{"compound": "copper hafnium selenide Cu2HfSe3", "space_group": "C2/m", "method": "r2SCAN+rVV10", "ΔHf [eV/atom]": -0.8}
{"compound": "Zn4SbPI2", "space_group": "I-42m", "method": "r2SCAN+rVV10", "ΔHf [eV/atom]": -0.3}
{"compound": "W4Zn4Li2SiO16F6", "space_group": "C2/m", "method": "r2SCANh", "ΔHf [eV/atom]": -2.5}
{"compound": "MoBO3", "space_group": "R-3c", "method": "PBEsol", "ΔHf [eV/atom]": -1.9}
{"compound": "sodium manganese telluride NaMnTe2", "space_group": "R-3m", "method": "r2SCAN", "ΔHf [eV/atom]": -0.7}
{"compound": "ordered ZnSn0.5Si0.5N2", "space_group": "Pc", "method": "r2SCAN", "ΔHf [eV/atom]": -0.5}
{"compound": "Sr3MnV2O8", "space_group": "Pmc21", "method": "r2SCAN", "ΔHf [eV/atom]": -2.9}
{"compound": "CdHgAsI", "space_group": "Pna2_1", "method": "r2SCAN+rVV10", "ΔHf [eV/atom]": -0.3}
{"compound": "Ba11AlAs9", "space_group": "Iba2", "method": "r2SCAN+rVV10", "ΔHf [eV/atom]": -1.3}
{"compound": "strontium thorium ruthenium phosphide SrThRu8P24", "space_group": "Pm-3", "method": "r2SCAN", "ΔHf [eV/atom]": -0.7}
{"compound": "Ta2CS2", "space_group": "P-3m1", "method": "vdW-DF-cx", "ΔHf [eV/atom]": -1.0}
{"compound": "GaO(OH)", "space_group": "R3m", "method": "r2SCAN", "ΔHf [eV/atom]": -1.7, "experimental value": "GaO(OH) (Pnma): formation enthalpy -705.1 kJ/mol (powder, from solubility measurements and heat-capacity entropy)"}
{"compound": "DyPtAl intermetallic", "space_group": "Pnma", "method": "r2SCAN", "ΔHf [eV/atom]": -1.3}
{"compound": "SrSe3", "space_group": "P-421m", "method": "r2SCAN+rVV10", "ΔHf [eV/atom]": -1.2}
{"compound": "Ga2AuIr8Ta9Ge7", "space_group": "P3m1", "method": "r2SCAN", "ΔHf [eV/atom]": -0.6}
{"compound": "BeGeTeO6", "space_group": "P42nm", "method": "r2SCAN", "ΔHf [eV/atom]": -1.6}
{"compound": "Al4As2S3", "space_group": "Cmc2_1", "method": "r2SCAN+rVV10", "ΔHf [eV/atom]": -0.9}
{"compound": "CuLiPo", "space_group": "F-43m", "method": "r2SCAN", "ΔHf [eV/atom]": -0.4}
{"compound": "calcium vanadium oxide CaV4O11", "space_group": "C2/m", "method": "r2SCAN", "ΔHf [eV/atom]": -2.6}
{"compound": "Ti5C4H", "space_group": "I4/m", "method": "r2SCAN", "ΔHf [eV/atom]": -0.9}
{"compound": "tantalum cobalt silicide TaCoSi", "space_group": "Pnma", "method": "r2SCAN", "ΔHf [eV/atom]": -0.7}
{"compound": "BaPd intermetallic", "space_group": "Cmcm", "method": "r2SCAN", "ΔHf [eV/atom]": -0.6}
{"compound": "Na6Lu8O18", "space_group": "P2_1/c", "method": "r2SCAN", "ΔHf [eV/atom]": -2.8}
{"compound": "Dy2Se5", "space_group": "Cmcm", "method": "r2SCAN+rVV10", "ΔHf [eV/atom]": -1.6}
{"compound": "ordered BeTe0.8Se0.2", "space_group": "I-4m2", "method": "r2SCAN+rVV10", "ΔHf [eV/atom]": -0.5}
{"compound": "Sc2GeSe", "space_group": "R-3m", "method": "r2SCAN", "ΔHf [eV/atom]": -1.4}
{"compound": "HgCd2S3", "space_group": "I-4m2", "method": "r2SCAN+rVV10", "ΔHf [eV/atom]": -0.6}
{"compound": "ZnSr3Si2O8", "space_group": "C2/c", "method": "r2SCAN", "ΔHf [eV/atom]": -3.0}
{"compound": "Ba2Ta5Nb10O32", "space_group": "P-1", "method": "r2SCAN", "ΔHf [eV/atom]": -3.0}
{"compound": "aluminum tantalum oxide AlTa7O19", "space_group": "C2/m", "method": "HSE06", "ΔHf [eV/atom]": -3.0}
{"compound": "samarium magnesium aluminum sulfide Sm3MgAlS7", "space_group": "P6_3", "method": "HSE06", "ΔHf [eV/atom]": -2.0}
{"compound": "Ta2VRe2", "space_group": "P4/mmm", "method": "r2SCAN", "ΔHf [eV/atom]": -0.4}